Computed values

compound & symmetry & case & method & remark & result & measured \\
\hline
MgAl$_2$GeN$_4$ & I$\bar{4}$, #82 & - & PBEsol & - & second-order elastic constant C$_{33}$ 260.4 GPa; second-order elastic constant C$_{44}$ 150.6 GPa; Poisson's ratio (Voigt–Reuss–Hill average) 0.266; longitudinal wave velocity of the polycrystalline aggregate 9.051 km s⁻¹; polycrystalline shear wave velocity 5.112 km s⁻¹; Debye temperature (elastic) 759.8 K & - \\
rock-salt AgBr & Fm-3m & - & PBEsol & - & B$_0$ 52 GPa & bulk modulus 40.6 GPa (rock salt, single crystal, from stiffness constants) \\
Cs2AgSbCl6 double perovskite & Fm-3m & +1.2% biaxial strain in the (111) plane & PBEsol & - & mean atomic volume 29.8 A^3/atom & unstrained Cs2AgSbCl6 (Fm-3m): volume 30.32 Å³/atom (213 K, diffraction) \\
zinc-blende InP & F-43m & +2.4% uniaxial strain along [110] & HSE06@PBE & - & computed E$_g$ 1.19 eV & unstrained InP (F-43m): band gap 1.42 eV (Varshni fit to 0 K) \\
TiSiC & I$\bar{4}$m2, #119 & - & PET-OMAD-S (machine-learned potential) & without LO-TO splitting & highest-frequency Γ mode without LO–TO splitting 839 cm^-1 & - \\
macedonite (PbTiO$_3$) & - & pressure: 5 GPa & PBEsol & - & mean atomic volume 11.9 A^3/atom & PbTiO3 (P4mm) at ambient pressure: volume 12.67 Å³/atom (158 K, diffraction) \\
ordered Ta$_{0.5}$Nb$_{0.5}$N & P4/mmm, #123 & - & MACE-MPA-0 (machine-learned potential) & - & lowest q = 0 optical phonon frequency ν$_{opt}$ (minus sign if imaginary) -208.9 cm^-1 & - \\
B$_2$PSb & R3m, #160 & (0001) plane strained biaxially by +3% & PBEsol & - & mean atomic volume 15.4 A^3/atom & - \\
tetragonal MgF$_2$ & - & - & B3LYP & - & computed E$_g$ 9.59 eV & band gap 12.0 eV \\
TiTaW$_2$ & P4mm, #99 & - & AM05 & - & enthalpy of formation -0.01 eV atom⁻¹ & - \\
Li2PdGa & F-43m & - & PBEsol & - & electronic density of states near the Fermi level (within about 0.2 eV) 0.356 states/eV per atom; avg. Fermi velocity v$_F$ 8.670 10⁵ m/s; polycrystalline shear modulus in the Voigt-Reuss-Hill approximation 31.56 GPa; polycrystalline Young's modulus (Hill) 83.32 GPa; second-order elastic constant C$_{11}$ 93.90 GPa; second-order elastic constant C$_{12}$ 68.86 GPa & - \\
zincblende AlP & - & - & PBE+D3(BJ) & - & mean atomic volume 20.2 A^3/atom & - \\
Cs$_2$SnBr$_4$Cl$_2$ & I4/mmm, #139 & - & PET-OMat-S (machine-learned potential) & - & enthalpy of formation -1.51 eV atom⁻¹ & - \\
ordered Sc$_{0.5}$Al$_{0.5}$N & P3m1, #156 & (0001) plane strained biaxially by +1.6% & PBEsol & - & polycrystalline shear modulus in the Voigt-Reuss-Hill approximation 52.24 GPa; polycrystalline Young's modulus (Hill) 139.3 GPa; second-order elastic constant C$_{11}$ 264.1 GPa; second-order elastic constant C$_{12}$ 128.8 GPa; second-order elastic constant C$_{13}$ 133.1 GPa & - \\
D022-TiGa3 & I4/mmm & - & PBEsol & - & lowest q = 0 optical phonon frequency ν$_{opt}$ (minus sign if imaginary) 111.6 cm^-1; phonon-limited in-plane resistivity ρ$_{ab}$ at 300 K 11.35 μΩ-cm; phonon-induced electrical resistivity in the c direction at 300 K 12.60 μΩ-cm; electron-phonon coupling strength λ 0.211; electron MFP at 300 K 12.83 nm & - \\
Sr$_4$SO$_3$ & Pm$\bar{3}$m, #221 & - & PBEsol & - & enthalpy of formation -2.46 eV atom⁻¹ & - \\
ordered Cs$_{0.25}$K$_{0.75}$F & Pm$\bar{3}$m, #221 & - & PET-OMAD-S (machine-learned potential) & - & mean atomic volume 21.2 A^3/atom & - \\
ScAl$_2$N$_3$ & I$\bar{4}$m2, #119 & in the GaAl$_2$N$_3$ lattice & PBE & - & electron effective mass m* 0.46 mₑ & - \\
AlB3N4 & P-43m & - & PW91 & - & computed minimum direct energy gap 3.676 eV & - \\
L12 ScAl$_3$ & - & - & PBE & - & electronic density of states near the Fermi level (within about 0.2 eV) 0.329 states/eV per atom; avg. Fermi velocity v$_F$ 7.280 10⁵ m/s & - \\
ordered Ta$_{0.75}$Nb$_{0.25}$C & I4/mmm, #139 & - & PET-OMAD-S (machine-learned potential) & - & enthalpy of formation -0.68 eV atom⁻¹ & - \\
Li$_2$Zn$_2$AsP & P$\bar{4}$m2, #115 & 2/2 SL & LDA & - & computed E$_g$ 0.98 eV & - \\
half-Heusler TiPdGe & - & - & LDA & - & hole conductivity effective mass (directional harmonic mean) 0.836 mₑ; polycrystalline shear modulus in the Voigt-Reuss-Hill approximation 57.96 GPa; polycrystalline Young's modulus (Hill) 155.3 GPa; second-order elastic constant C$_{11}$ 208.3 GPa; second-order elastic constant C$_{12}$ 138.1 GPa & - \\
L10 NbIr & - & - & PBEsol & - & second-order elastic constant C$_{13}$ 214.5 GPa; second-order elastic constant C$_{33}$ 465.4 GPa; second-order elastic constant C$_{44}$ 148.5 GPa; Poisson's ratio (Voigt–Reuss–Hill average) 0.319; longitudinal wave velocity of the polycrystalline aggregate 5.363 km s⁻¹; polycrystalline shear wave velocity 2.766 km s⁻¹ & - \\